Simulation summary

In the lab, AlGa3N4 (alloy, P63mc) shows a band gap of 3.95 eV (film, 106 nm, 300 K, spectroscopic ellipsometry). We ran DFT (PBE) on AlGa$_3$N$_4$ (P3m1) (under +3.6% shear between [0001] and [1$\bar{1}$00]) and found that its computed band gap is 2.26 eV. Experimentally, ZnO (F-43m) has a band gap of 3.27 eV (zinc blende). We ran PBEsol0 on ZnO (F$\bar{4}$3m) and found that its computed band gap is 2.55 eV. We ran DFT (PBEsol) on Sn$_3$Ge$_2$Si (Cm) (uniaxial [100] strain of -2.4%) and found that its computed band gap is 0.00 eV. When InAl2N3 (Cm) is calculated with MACE-MPA-0 (machine-learned potential), the volume is 12.2 Å³/atom.